First-principles data

Rb₂HgNiF₆ [Fm3̄m, cubic], double counting: following, kelvin: 600; PBEsol+DMFT at 600 K, paramagnetic; charge gap of the paramagnetic DMFT solution 4.1 eV; largest long-lived local moment of the paramagnet along a single axis from dynamical mean-field theory 1.9 μB; maximum instantaneous local moment along a single axis (DMFT) 1.94 μB
FeBe₃ [Pm3̄m, cubic], j: 0.41, double counting: fixed, kelvin: 600; PBEsol+DMFT at 600 K with J = 0.41 eV and a fixed double counting, paramagnetic; charge gap of the paramagnetic DMFT solution 0.0 eV; m*/m_band (DMFT) 1.7; coefficient of the T-linear electronic heat capacity per formula unit in DMFT 13.9 mJ/(mol K²); largest long-lived local moment of the paramagnet along a single axis from dynamical mean-field theory 0.5 μB; maximum instantaneous local moment along a single axis (DMFT) 1.53 μB
TiFeNi₂ [P4/mmm, tetragonal], u: 6.1, kelvin: 600; PBEsol+DMFT at 600 K with U = 6.1 eV, paramagnetic; charge gap of the paramagnetic DMFT solution 0.0 eV
SrNi₁₂B₆ [R3̄m, rhombohedral]; PBEsol+DMFT at 600 K with a fixed double counting, paramagnetic; charge gap of the paramagnetic DMFT solution 0.0 eV; m*/m_band (DMFT) 1.3; coefficient of the T-linear electronic heat capacity per formula unit in DMFT 29.4 mJ/(mol K²); maximum instantaneous local moment along a single axis (DMFT) 1.04 μB; largest long-lived local moment of the paramagnet along a single axis from dynamical mean-field theory 0.1 μB
KTiSe2 [R-3m], double counting: fixed, kelvin: 600; PBEsol+DMFT at 600 K with a fixed double counting, paramagnetic; charge gap of the paramagnetic DMFT solution 0.0 eV; m*/m_band (DMFT) 1.7; coefficient of the T-linear electronic heat capacity per formula unit in DMFT 18.6 mJ/(mol K²); largest long-lived local moment of the paramagnet along a single axis from dynamical mean-field theory 0.6 μB; maximum instantaneous local moment along a single axis (DMFT) 1.58 μB
BeCoCl₄ [I4̄, tetragonal], u: 6.8, double counting: following, kelvin: 600; PBEsol+DMFT at 600 K with U = 6.8 eV, paramagnetic; charge gap of the paramagnetic DMFT solution 4.1 eV; largest long-lived local moment of the paramagnet along a single axis from dynamical mean-field theory 2.9 μB; maximum instantaneous local moment along a single axis (DMFT) 2.89 μB
TiFe₄As₂ [P4₂/mnm, tetragonal], double counting: fixed, kelvin: 600; PBEsol+DMFT at 600 K with a fixed double counting, paramagnetic; charge gap of the paramagnetic DMFT solution 0.0 eV; m*/m_band (DMFT) 2.8; coefficient of the T-linear electronic heat capacity per formula unit in DMFT 100.4 mJ/(mol K²); largest long-lived local moment of the paramagnet along a single axis from dynamical mean-field theory 1.3 μB; maximum instantaneous local moment along a single axis (DMFT) 2.10 μB
CaFeGe [P4/nmm], double counting: fixed, kelvin: 600; PBEsol+DMFT at 600 K with a fixed double counting, paramagnetic; charge gap of the paramagnetic DMFT solution 0.0 eV; m*/m_band (DMFT) 3.1; coefficient of the T-linear electronic heat capacity per formula unit in DMFT 22.9 mJ/(mol K²); largest long-lived local moment of the paramagnet along a single axis from dynamical mean-field theory 1.6 μB; maximum instantaneous local moment along a single axis (DMFT) 2.25 μB
LuFe₄Si₂ [P4₂/mnm, tetragonal], double counting: fixed, kelvin: 600; PBEsol+DMFT at 600 K with a fixed double counting, paramagnetic; charge gap of the paramagnetic DMFT solution 0.0 eV; m*/m_band (DMFT) 1.9; coefficient of the T-linear electronic heat capacity per formula unit in DMFT 55.3 mJ/(mol K²); largest long-lived local moment of the paramagnet along a single axis from dynamical mean-field theory 0.7 μB; maximum instantaneous local moment along a single axis (DMFT) 1.86 μB
Ti₅AlSb₂ [I4/mcm, tetragonal], double counting: fixed, kelvin: 600; PBEsol+DMFT at 600 K with a fixed double counting, paramagnetic; charge gap of the paramagnetic DMFT solution 0.0 eV; m*/m_band (DMFT) 1.3; coefficient of the T-linear electronic heat capacity per formula unit in DMFT 17.2 mJ/(mol K²); largest long-lived local moment of the paramagnet along a single axis from dynamical mean-field theory 0.2 μB; maximum instantaneous local moment along a single axis (DMFT) 1.68 μB
Th₂MnAl₄ [Cmcm, orthorhombic], double counting: fixed, kelvin: 600; PBEsol+DMFT at 600 K with a fixed double counting, paramagnetic; charge gap of the paramagnetic DMFT solution 0.0 eV; largest long-lived local moment of the paramagnet along a single axis from dynamical mean-field theory 3.4 μB; maximum instantaneous local moment along a single axis (DMFT) 3.57 μB
SrMnO3 [Pm-3m], double counting: following, kelvin: 600; PBEsol+DMFT at 600 K with no U on the anions, paramagnetic; charge gap of the paramagnetic DMFT solution 0.6 eV; largest long-lived local moment of the paramagnet along a single axis from dynamical mean-field theory 2.7 μB; maximum instantaneous local moment along a single axis (DMFT) 2.95 μB; vs experimental value: SrMnO3 (4H hexagonal perovskite, P63/mmc): band gap = 2.5 eV (film, UV-Vis transmission)
Li₃Cu₂O₄ [C2/m, monoclinic], double counting: following, kelvin: 600; PBEsol+DMFT at 600 K, paramagnetic; charge gap of the paramagnetic DMFT solution 0.0 eV; m*/m_band (DMFT) 2.2; coefficient of the T-linear electronic heat capacity per formula unit in DMFT 30.9 mJ/(mol K²); largest long-lived local moment of the paramagnet along a single axis from dynamical mean-field theory 0.4 μB; maximum instantaneous local moment along a single axis (DMFT) 0.88 μB
KMgFe₄As₄ [P4/mmm, tetragonal], double counting: fixed, kelvin: 600; PBEsol+DMFT at 600 K with a fixed double counting, paramagnetic; charge gap of the paramagnetic DMFT solution 0.0 eV; m*/m_band (DMFT) 2.4; coefficient of the T-linear electronic heat capacity per formula unit in DMFT 54.1 mJ/(mol K²); largest long-lived local moment of the paramagnet along a single axis from dynamical mean-field theory 1.0 μB; maximum instantaneous local moment along a single axis (DMFT) 2.04 μB
YCr₄P₂ [P4₂/mnm, tetragonal], double counting: fixed, kelvin: 600; PBEsol+DMFT at 600 K with a fixed double counting, paramagnetic; charge gap of the paramagnetic DMFT solution 0.0 eV; m*/m_band (DMFT) 2.8; coefficient of the T-linear electronic heat capacity per formula unit in DMFT 74.1 mJ/(mol K²); largest long-lived local moment of the paramagnet along a single axis from dynamical mean-field theory 1.4 μB; maximum instantaneous local moment along a single axis (DMFT) 2.55 μB
Lu10Mn12CuC18 [I-43m], double counting: fixed, kelvin: 600; PBEsol+DMFT at 600 K with a fixed double counting, paramagnetic; charge gap of the paramagnetic DMFT solution 0.0 eV; m*/m_band (DMFT) 1.3; coefficient of the T-linear electronic heat capacity per formula unit in DMFT 58.8 mJ/(mol K²); largest long-lived local moment of the paramagnet along a single axis from dynamical mean-field theory 0.3 μB; maximum instantaneous local moment along a single axis (DMFT) 1.94 μB
LiMn6Bi6 [P-62m], double counting: fixed, kelvin: 600; PBEsol+DMFT at 600 K with a fixed double counting, paramagnetic; charge gap of the paramagnetic DMFT solution 0.0 eV; largest long-lived local moment of the paramagnet along a single axis from dynamical mean-field theory 3.7 μB; maximum instantaneous local moment along a single axis (DMFT) 3.77 μB
CoAl2O4 [Fd-3m], double counting: following, kelvin: 1200; PBEsol+DMFT at 1200 K, paramagnetic; charge gap of the paramagnetic DMFT solution 5.8 eV; largest long-lived local moment of the paramagnet along a single axis from dynamical mean-field theory 2.9 μB; maximum instantaneous local moment along a single axis (DMFT) 2.89 μB; vs experimental value: CoAl2O4 (Fd-3m): band gap = 3.9 eV (powder, nanostructure, diffuse reflectance)
La3Ni2O6 [I4/mmm], double counting: fixed, kelvin: 600; PBEsol+DMFT at 600 K with a fixed double counting, paramagnetic; charge gap of the paramagnetic DMFT solution 0.0 eV; m*/m_band (DMFT) 3.1; coefficient of the T-linear electronic heat capacity per formula unit in DMFT 64.3 mJ/(mol K²); largest long-lived local moment of the paramagnet along a single axis from dynamical mean-field theory 0.9 μB; maximum instantaneous local moment along a single axis (DMFT) 1.29 μB
TaMnP [Pnma, orthorhombic], double counting: fixed, kelvin: 600; PBEsol+DMFT at 600 K with a fixed double counting, paramagnetic; charge gap of the paramagnetic DMFT solution 0.0 eV; m*/m_band (DMFT) 2.8; coefficient of the T-linear electronic heat capacity per formula unit in DMFT 36.0 mJ/(mol K²); largest long-lived local moment of the paramagnet along a single axis from dynamical mean-field theory 1.3 μB; maximum instantaneous local moment along a single axis (DMFT) 2.23 μB